Computed values

Task: estimate the PBEsol result for Cd2ZnSeTe2 in No. 119 (+2.4% shear deformation between [001] and [100]) (remark: without LO-TO splitting).
Answer: top optical phonon 186 cm⁻¹

Q: What does r2SCAN give for BaYZn2Ge2 in No. 164 (with the lattice vectors of BaCaZn2Ge2)?
A: The mean distance to the nearest neighbour is 2.785 Å and the mean distance from the Y site to its 12 nearest neighbours is 3.153 Å.

Q: What does r2SCAN give for In2GaAlP4 in No. 156 (pressure: 4 GPa) (remark: without LO-TO splitting)?
A: The top optical phonon is 464 cm⁻¹.

Q: What does r2SCAN give for GeO2 in No. 1 (remark: without LO-TO splitting)?
A: The top optical phonon is 1009 cm⁻¹.
Experimentally, GeO2 (rutile-type, P42/mnm) has a highest zone-centre phonon of 873 cm⁻¹ (300 K, micro-Raman spectroscopy).

Q: What does MS-B86bl give for Y2ZnTiO6 in R-3?
A: The mean electron mass is 1.98 electron masses.

Q: What does PBEsol give for Ba2Hf3S8 in No. 12?
A: The static permittivity is 19.8.

Q: What does DD-r2SCANH give for zinc-blende GaN in F-43m (+3.6% shear strain between [110] and [001])?
A: The calculated band gap is 3.19 eV.
In experiments on unstrained GaN (zincblende, F-43m), the band gap is 3.3 eV (0 K).

Q: What does HSE06 give for MgHg2Zn3S6 in P3m1 (at 2 GPa)?
A: The change in volume is -2.858 %.

Task: estimate the MACE-MPA-0 (machine-learned potential) result for BaLaTe2 in No. 166.
Answer: elastic constant C44 37.91 GPa, Poisson's ratio (Hill average) 0.270, longitudinal speed of sound in a polycrystal 3.541 km/s, transverse speed of sound in a polycrystal 1.989 km/s and elastic Debye temperature 195.8 K

Q: What does DD-r2SCANH give for α-AgGaO2 (-1% axial strain in the [11-20] direction)?
A: The calculated band gap is 2.50 eV.
When unstrained AgGaO2 (3-layer polytype, R-3m) is measured, the band gap is 2.5 eV (powder, diffuse reflectance).

Q: What does LDA give for MgCdZnTe3 in No. 3?
A: The volume is 27.9 Å³ per atom.

Q: What does r2SCAN give for NbO in Pm-3m (-0.5% uniaxial strain along [111])?
A: The lowest optical phonon at the zone centre (negative if imaginary) is 130.7 cm⁻¹.

Q: What does HSE12s give for MoRuAg in I4mm?
A: The bulk modulus is 163 GPa.

Q: What does HSE06 give for AuCoO2 in No. 194?
A: The lowest optical phonon at the zone centre (negative if imaginary) is 61.16 cm⁻¹.

Task: estimate the PBEsol result for ordered In2.5Ga0.5S4 in No. 82 (+2% axial strain in the [110] direction) (remark: without LO-TO splitting).
Answer: top optical phonon 319 cm⁻¹

Q: What does LDA give for HgCu2SiS2Se2 in No. 42?
A: The mean electron mass is 0.10 electron masses.